First-principles data

Within DFT (PBE), L12 TaCo₃ is found to have a volume of 12.0 Å³ per atom. Experiment gives it a volume of 12.36 Å³/atom (diffraction).
Within DFT (PBE), NiW (No. 166) is found to have a density of states within about 0.2 eV of the Fermi level of 1.076 states/eV per atom, a mean Fermi velocity of 4.317 10⁵ m/s, an elastic constant C11 of 299.4 GPa, an elastic constant C12 of 328.6 GPa, an elastic constant C13 of 136.5 GPa and an elastic constant C33 of 436.7 GPa.
Ti₅W₃ (No. 229) was studied in DFT (PBE), where its density equals 10.12 g/cm³, its mean distance to the nearest neighbour equals 2.762 Å, its lattice constant a equals 6.379 Å and its mean distance from the Ti site to its 8 nearest neighbours equals 2.762 Å.
CuPt-ordered Ga2PAs (R3m) was studied in SevenNet-0+D3(BJ) (machine-learned potential), where its formation energy equals -0.36 eV per atom.